Simulation summary

| compound | symmetry | case | expt. | functional | remark | result |
|---|---|---|---|---|---|---|
| RaNiO3 | P63/mmc | - | - | r2SCAN+U | - | shear modulus G 34 GPa; Young's modulus of elasticity 90 GPa |
| lutetium niobium oxide Lu8Nb8O31 | P1, triclinic | - | - | r2SCAN | - | volumetric mass density 7.73 g/cc; signed distance to the hull of all other phases (positive above) 39 meV per atom; cohesive energy per atom 7.07 eV per atom |
| ordered In0.5Ga0.5Te | C2/c, monoclinic | - | - | DD-RSH-CAM | - | calculated Eg (DD-RSH-CAM) 1.15 eV |
| titanium copper carbide Ti3Cu2C2 | R-3m, rhombohedral | (0001) surface, slab: large | - | r2SCAN | - | ΔE_H* (r2SCAN) -0.28 eV; ΔE_Cl* (r2SCAN) -1.92 eV; difference in adsorption energies (H minus Cl) at the r²SCAN level 1.64 eV |
| yttrium silicide YSi3 | P-6m2, hexagonal | - | - | r2SCAN | - | ΔEf -0.35 eV per atom |
| Ta2Sc7RbB16O2 | P2/m, monoclinic | - | - | r2SCAN+rVV10 | - | B0 201 GPa |
| Cu2HgSiTe3S | Cm | - | - | r2SCAN+rVV10 | - | volumetric mass density 6.34 g/cc; signed distance to the hull of all other phases (positive above) 45 meV per atom; cohesive energy per atom 3.25 eV per atom |
| mercury titanium oxide HgTiO3 | C2/c, monoclinic | - | - | r2SCAN | - | calculated band gap 2.56 eV |
| Zr4Mn3Fe3Si2 | P-6m2 | (11-20) surface | - | r2SCAN | - | surface formation energy 2.04 J/m² |
| iron silicide Fe11Si5 | Pm-3m, cubic | - | - | r2SCAN | - | shear modulus G 106 GPa; Young's modulus of elasticity 276 GPa |
| Zn8TeSe7 | F-43m | - | - | HSE06 | - | calculated band gap 2.13 eV |
| L12 FePd3 | Pm-3m | - | ordered moment = 2.73 μB (ordered AuCu3 type, for Fe), saturation moment per atom = 1 μB (Cu3Au type, approximate value) | r2SCAN | - | largest atom-resolved magnetic moment 3.57 μ_B; saturation magnetisation μ_0M_s 0.89 T; absolute DOS spin polarization at EF 48 %; magnetic energy difference ΔE = E_other − EFM (lowest-energy other order) 86 meV per magnetic atom |
| barium cadmium sulfide BaCd3S4 | P2/c, monoclinic | - | - | r2SCAN | - | shear modulus G 12 GPa; Young's modulus of elasticity 34 GPa |
| CaGeAs | Cmcm | - | - | r2SCAN+rVV10 | - | magnetization M 0.00 μB per atom |
| BaSrGaTaO6 | F-43m | - | - | r2SCAN | - | ΔEf -3.02 eV per atom |
| actinium silver sulfide Ac6AgS4 | I4/mmm, tetragonal | (114) surface | - | r2SCAN+rVV10 | - | surface formation energy 0.87 J/m² |
| ordered OsGa0.5Al1.5 (110) | C2, monoclinic | - | - | r2SCAN | may be polar | surface formation energy 2.16 J/m² |
| barium tungsten oxide Ba4WO7 | P2_1, monoclinic | (001) surface | - | the study of adsorption in HSE06+D4 (starting from r2SCAN's structures) | at this coverage | adsorption energy of hydrogen from HSE06 with the D4 dispersion correction 0.18 eV |
| La2Ru3Al | R-3m | - | - | revTPSS | - | volumetric mass density 9.02 g/cc; N(EF) 0.98 per eV per atom |
| Al2PBr3 | I-42d, tetragonal | - | - | HSE06 | - | calculated direct band gap 3.88 eV |
| intermetallic ZrNi | Pnma, orthorhombic | - | ZrNi (Cmcm): formation enthalpy = -101 kJ/mol, or -0.523 eV per atom (give or take 0.016, by direct synthesis calorimetry) | r2SCAN | - | ΔEf -0.45 eV per atom |
| Tl2Zn3F8 | C2/m | - | - | a hybrid's calculation of manganese's light (HSE06 ΔSCF on r2SCAN+U's structure, scaled to measurement) | - | Mn²⁺ emission energy 2.06 eV |
| Be2SiC2 | P-4m2, tetragonal | point defect H_i | - | the study of a defect (r2SCAN, against HSE06's band edges) | - | formation energy of the defect with the Fermi level at mid-gap, under growth conditions that favour it 1.41 eV |
| strontium tin arsenide SrSnAs2 | P2_1/c, monoclinic | - | - | r2SCAN | - | ΔEf -0.67 eV per atom |
| TiTh2C2Se2 | I4/mmm, tetragonal | face: (0 0 1) | - | r2SCAN | - | Wulff-shape surface energy Σγ_hkl A_hkl/ΣA_hkl 0.57 J/m²; area fraction of the dominant facet family in the Wulff shape 67 %; flatness of the crystal's equilibrium form 3.81; elongation of the equilibrium crystal shape 1; particle sphericity from the Wulff construction 0.67; E_f of a 5 nm nanoparticle -1.166 eV per atom |
| CuAl2O4H | P2_1/c, monoclinic | - | - | HSE06 | - | calculated band gap 4.06 eV |
| NaSiO4H3 | P-31c, trigonal | - | - | HSE06 | - | calculated band gap 7.14 eV |
| magnesium iridium germanide MgIr3Ge2 | Pnma, orthorhombic | (001) surface | - | r2SCAN | - | work function φ 4.40 eV |
| silver gallium oxide Ag5Ga6O12 | I-4, tetragonal | point defect V_O^×, O-rich | - | r2SCAN | - | formation enthalpy 1.91 eV |
| cesium tin chloride CsSnCl3 | Pnma, orthorhombic | - | CsSnCl3 (phase not stated): optical gap = 2.88 eV (optical transmission) | HSE06 with spin-orbit coupling | - | calculated band gap 1.23 eV |
| sodium lithium molybdenum selenide Na3LiMo6Se8 | P-1, triclinic | - | - | r2SCAN | - | shear modulus G 29 GPa; Young's modulus of elasticity 72 GPa |
| cobalt nickel silicide CoNiSi4 | P4/mmm, tetragonal | (101) surface | - | r2SCAN | on (101), O next to Si, H to Ni and Si | r2SCAN energy of H2O fragments coadsorbed on neighboring sites -0.91 eV |